PBE+SOC gives BrHg2Sb in P3m1, trigonal a density of states within about 0.2 eV of the Fermi energy of 0.316 states/eV per atom and a mean magnitude of the group velocity on the Fermi surface of 6.580 10⁵ m/s.
DFT (PBE) predicts that Sr2HfSnO6 (strontium hafnium tin oxide) in P4/mmm, tetragonal (at a pressure of 4 GPa) has a theoretical Eg^dir of 2.870 eV.
DFT (PBE) gives mercury(II) telluride in P3221, trigonal (-1% (0001) biaxial strain) a lowest zone-centre optic mode frequency (negative when imaginary) of 16.88 1/cm.
GW (G₀W₀@PBE) gives GeO2Pb in P4mm, tetragonal a theoretical Eg^dir of 2.079 eV.
PBE+U predicts that GdCr3B4O12 in R32 has a net magnetization of 0.80 μB/atom.
When HfSiO4 (I41/amd) is measured, the formation enthalpy is -2050 kJ/mol (powder, 298 K, drop solution calorimetry). DFT (PBE) predicts that hafnium(IV) silicate in Pmc21, orthorhombic has an E_form of -2.96 eV/atom.
In experiments on ZnO (wurtzite, P63mc), the band gap is 3.37 eV. r2SCAN+rVV10 gives zinc monoxide in P4/mmm, tetragonal (remark: doubtful: so small a gap may close between the k-points) a theoretical electronic band gap of 0.02 eV.
As measured, FeO (Fm-3m) has an ordered moment of 4.03 μB (for Fe, for the composition Fe₀.₉₉O, at 8 K, by neutron diffraction, on a powder). DFT (PBEsol) predicts that iron monoxide in Fm-3m, cubic (+1.6% (111) biaxial strain) has a density of states within about 0.2 eV of the Fermi energy of 0.612 states/eV per atom, a mean magnitude of the group velocity on the Fermi surface of 3.114 10⁵ m/s, a spin polarization around the Fermi energy of -99.49 %, a max. atomic spin moment ms of 3.543 Bohr magnetons, an E_strain of 2.866 meV atom⁻¹ and a ⟨σ∥⟩ (tension positive) of 2.931 GPa.